Compound	Space group	System	observed	Method	Remark	Result
NiCoB2	P2_1/m	ε_[001] = -1.6%, uniaxial	-	PBEsol	-	theoretical band gap 0.00 eV
YScAlN3	P3m1	-	-	SevenNet-l3i5 (machine-learned potential)	-	elastic constant C44 102.1 GPa
rutile vanadium(IV) oxide	-	ε_[001] = -2%, uniaxial	unstrained VO2 (P42/mnm): volume 9.77 Å³/atom (diffraction)	LDA	doubtful	volume 9.3 Å³ per atom
VHfO4	I4_1md	-	-	MACE-MPA-0 (machine-learned potential)	-	bulk modulus 198 GPa
InP	P63/mmc	-	InP (F-43m): volume 25.03 Å³/atom (diffraction)	r²SCAN	-	volume 21.0 Å³ per atom
Pb2YTaS6	C2/m	-	-	PBE0	-	theoretical smallest direct gap 2.244 eV
SnPbBa2O6	P4/mmm	ε_[110] = +0.5%, uniaxial	-	PBEsol	doubtful: the average over energy may be far from the value at the Fermi level itself, and can even change the other way	density of states within about 0.2 eV of the Fermi level 0.217 states/eV per atom
SnCdTl2Te4	I-42m	ε_[110] = +0.75%, uniaxial	-	PBE	-	hole mass (harmonic mean over directions) 0.453 m_e; energy relative to the unstrained cell 0.127 meV/atom; uniaxial stress, positive in tension 0.189 GPa
manganese thiophosphate	C2/m	-	band gap 3.0 eV, ordered moment 4.43 μB (for Mn, by neutron diffraction)	r²SCAN0	-	theoretical smallest direct gap 3.866 eV; largest spin moment on one atom 4.507 μB
Cd5S2Se2Te	R3m	-	-	PET-OMat-S+D3(BJ) (machine-learned potential)	-	formation energy -0.54 eV per atom
GaIn3Se4	P3m1	ε_[1-100] = +1.5%, uniaxial	-	PBE+D3(BJ)	-	energy relative to the unstrained cell 1.108 meV/atom; uniaxial stress, positive in tension 0.870 GPa
ZnYPO	R-3m	-1.6% (10-10) biaxial strain	unstrained ZnYPO (R-3m): a = 3.883 Å	PBEsol	-	lattice constant a 3.865 Å; lattice constant c 29.51 Å; density 5.325 g/cm³; mean distance to the nearest neighbour 2.280 Å; shortest distance from Y to its first shell of neighbours 2.219 Å; longest distance from Y to its first shell of neighbours 2.296 Å